DFT results

Crystal & Symmetry & Theory & Volume [Å³ per atom] & lab value \\
\hline
SnGe$_{2}$Si$_{9}$ & Cm, No. 8 & GFN1-xTB (tight binding) & 23.0 & - \\
NaLiH2 & P4/mmm & r²SCAN+D4 & 11.1 & - \\
ordered Hf$_{2}$Al$_{0.75}$Ga$_{0.25}$ & P422, No. 89 & SevenNet-l3i5 (machine-learned potential) & 20.2 & - \\
ordered In$_{0.2}$Ga$_{0.8}$As & R3m, No. 160 & PET-OMat-S (machine-learned potential) & 25.0 & - \\
bct In & - & rev-vdW-DF2 & 27.3 & volume = 26.14 Å³/atom (diffraction) \\
ordered Zn$_{0.5}$Cd$_{0.5}$S & P$\bar{4}$m2, No. 115 & DFT (LDA) & 21.2 & - \\
C$_{5}$Si$_{3}$ & P3m1, No. 156 & SevenNet-0 (machine-learned potential) & 9.1 & - \\
silver subfluoride (Ag2F) & P-3m1 & DFT (LDA) & 13.9 & volume = 14.56 Å³/atom (diffraction) \\
CoFe & C2/m, No. 12 & DFT (PBE) & 11.5 & CoFe (Pm-3m): volume = 11.66 Å³/atom (diffraction) \\
MoSSe & P3m1, No. 156 & rVV10 & 19.9 & - \\
gamma-ZrH & - & DFT (PBE) & 13.1 & volume = 13.01 Å³/atom (diffraction) \\
fluorite-type CoSi$_{2}$ & Fm$\bar{3}$m, No. 225 & RPBE & 13.0 & volume = 12.87 Å³/atom (diffraction) \\
MnNi2Si & Fm-3m & PET-OMat-S (machine-learned potential) & 11.5 & - \\
Co3Ni3Sn4Te3S & Cm & DFT (LDA) & 18.2 & - \\
K2PO3F & Pnma & DFT (r2SCAN) & 16.1 & volume = 16.29 Å³/atom (diffraction) \\
Zr$_{3}$Si$_{3}$N$_{8}$ & Pm, No. 6 & DFT (PBE) & 13.6 & - \\
Si2AsP3O14 & P1 & DFT (PBEsol) & 9.8 & - \\
NaC & I4$_{1}$/acd, No. 142 & PET-OMat-S (machine-learned potential) & 18.2 & volume = 18.12 Å³/atom (diffraction) \\
MgCd4O5 & Cm & SevenNet-0 (machine-learned potential) & 16.0 & - \\
InAlO$_{3}$ & Cm, No. 8 & SevenNet-l3i5 (machine-learned potential) & 11.6 & - \\
chalcopyrite AgInS2 & I-42d & DFT (PBE) & 25.2 & volume = 24.16 Å³/atom (diffraction) \\
In$_{2}$AlBAs$_{4}$ & Pmm2, No. 25 & MACE-MPA-0 (machine-learned potential) & 23.9 & - \\
NaBiS$_{2}$ & R$\bar{3}$m, No. 166 & MACE-MPA-0 (machine-learned potential) & 24.5 & - \\
rock-salt MgSe & - & r²SCAN+D3(BJ) & 20.0 & - \\